DFT results

formula; symmetry; system; method; remark; ionisation energy [eV]; experiment
InGaAsSb; P3m1; (11-20) surface, 8.7 Å film; PBE+D4; -; 4.89; -
3R-MoSe2; -; isolated sheet, 2 layers; r2SCAN+D3(BJ); doubtful; 5.27; -
ordered Mg0.5Zn0.5F2; Cmmm, No. 65; (100)-oriented surface, 9.7 Å film; DFT (LDA); -; 8.97; -
InGa2Al2Sb5; R3m, No. 160; (11-20)-oriented surface, 8.9 Å film; DFT-PBE; -; 4.68; -
Ag4GeCS6; Cm, No. 8; (010)-oriented surface, 17.7 Å film; DFT (r2SCAN); -; 5.73; -
Ga3As2Sb; Imm2; (010) surface, 18.6 Å film; DFT-PBE; -; 4.53; -
P2S3; P-1, No. 2; isolated sheet, 1 layer; DFT (LDA); -; 5.81; -
BiSbSe3; R3m; sheet, 2 layers; r2SCAN+D3(BJ); doubtful; 5.46; -
ilmenite-type MgGeO3; -; (11-20)-oriented surface, 5.0 Å film; DFT-PBEsol; -; 6.88; -
SiO2; -; (0001)-oriented slab, about 7 Å thick, with Se for the outermost O; HSE06@PBE; -; 7.14; -
In2Ga3As4Sb; Cm, No. 8; (010)-oriented surface, 8.4 Å film; DFT-PBE; -; 4.80; -
CdZn4S5; R3m; (11-20) surface, 7.7 Å film; DFT-PBEsol; -; 6.12; -
ZrSiO4; -; (110)-oriented slab, about 9 Å thick, with Se for the outermost O; HSE06@PBE; -; 5.79; -
GaAlAsBi; R3m; (11-20) surface, 4.3 Å film; PBE+D3(BJ); -; 4.88; -
baddeleyite-type TiO2; P21/c; (001) surface, 10.0 Å film; DFT (r2SCAN); -; 8.03; TiO2 (P42/mnm): ionisation energy = 7.36 eV (single crystal, (001) face, photoelectron spectroscopy)
SnSSe; Cm, No. 8; isolated sheet, 1 layer; vdW-DF; doubtful; 6.18; -
ordered Sc2Se0.5Te2.5; -; isolated sheet; DFT (LDA); -; 5.55; -
CdSnO3; C2/m; (001) surface, 14.4 Å film; DFT-PBEsol; -; 7.26; -
Pb4S2SeTe; C2/m, No. 12; (100)-oriented surface, 14.1 Å film; DFT-PBEsol; -; 5.35; -
PbSi2; P3m1; (11-20) surface, 4.2 Å film; RPBE; -; 4.72; -
zinc-blende InSb; F-43m, No. 216; (110)-oriented surface, 13.7 Å film; DFT (LDA); -; 4.69; ionisation energy = 4.77 eV (single crystal, (110) face, photoelectric threshold)
Al5N2P2As; R3m, No. 160; (11-20)-oriented surface, 3.6 Å film; RPBE; -; 5.25; -
NbPO5; P4/nmm, No. 129; (100)-oriented surface, 12.9 Å film; DFT-PBEsol; -; 7.83; -
PbSO3; Pnma, No. 62; (001)-oriented surface, 6.8 Å film; DFT-PBEsol; -; 6.14; -
CuCl; -; (110)-oriented slab, about 9 Å thick; DFT-PBEsol; -; 5.26; -
Mg2AsI; P3m1, No. 156; (11-20)-oriented surface, 4.1 Å film; DFT-PBEsol; -; 5.10; -
MgCdSTe; P3m1, No. 156; (11-20)-oriented surface, 8.6 Å film; DFT-PBEsol; -; 5.85; -
ordered Zr0.5Hf0.5Se2; I-4m2, No. 119; (100)-oriented surface, 7.9 Å film; DFT-PBEsol; -; 5.44; -
KScO2; R-3m, No. 166; (11-20)-oriented surface, 6.4 Å film; hybrid DFT (HSE06); -; 4.94; -
ordered ZrSe1.5S0.5; Cm, No. 8; isolated sheet, 1 layer; optB86b-vdW; -; 5.79; -
ordered Cd0.5Mg0.5Cl2; C2/m, No. 12; isolated sheet, 5 layers; PBE+D3(BJ); -; 7.86; -
BiSb3Te6; -; isolated sheet; RPBE; -; 4.83; -